According to HSEsol, O6TiZr2 [P-3m1, trigonal] has a calculated smallest direct gap of 3.559 eV. According to PBEsol, HgPbSe2 [P4/mmm, tetragonal] has a formation energy of -0.29 eV/atom. According to PET-OMat-S (machine-learned potential), Au3In4Sn2 [P-3m1, trigonal] (+1.5% [0001] uniaxial strain) has an energy relative to the unstrained cell of 0.633 meV/atom and a uniaxial stress, positive in tension of 0.546 GPa. Experimentally, MnPtSb (F-43m) has a volume of 19.81 Å³/atom (diffraction). According to MACE-MPA-0 (machine-learned potential), MnPtSb [I-4m2, tetragonal] (remark: not the ground state; doubtful) has a volume of 20.4 Å³/atom. At the PBEsol level, AuCuHg2Si2 [F222, orthorhombic] (at p = 10 GPa) shows a volume of 16.3 Å³/atom. In experiments on MnS (Fm-3m), the density is 4.04 g/cm³ (293 K) and a = 5.222 Å (powder, X-ray diffraction). According to PBE, rock-salt manganous sulfide (remark: not the ground state) has a density of 4.386 g/cm³, a mean distance to the nearest neighbour of 2.544 Å, a lattice constant a of 5.089 Å and a mean distance from the Mn site to its 6 nearest neighbours of 2.544 Å. According to PBE, Mn6AuGaC2 [P4/mmm] (+1% biaxial strain in the (100) plane) has a volume of 12.0 Å³/atom. At the r2SCAN level, AlCu [P-6m2, hexagonal] shows a lowest optical phonon at the zone centre (negative if imaginary) of 179.5 cm⁻¹. At the PBEsol level, EuGaO3 [C2/m, monoclinic] shows a density of states within about 0.2 eV of the Fermi level of 0.881 states/eV per atom, a spin polarisation near the Fermi level of 100 % and a largest spin moment on one atom of 5.962 μB. At the PBE level, a sheet of ordered MoSe1.5Te0.5 (remark: doubtful) shows an ionization potential of 4.96 eV. According to MACE-MPA-0 (machine-learned potential), N2TaV [P-3m1, trigonal] has a lowest optical phonon at the zone centre (negative if imaginary) of 109.8 cm⁻¹. According to LDA, β-bismuth(I) iodide (+2.4% biaxial strain parallel to (100)) has an energy relative to the unstrained cell of 4.904 meV/atom and a mean in-plane stress, positive in tension of 0.811 GPa.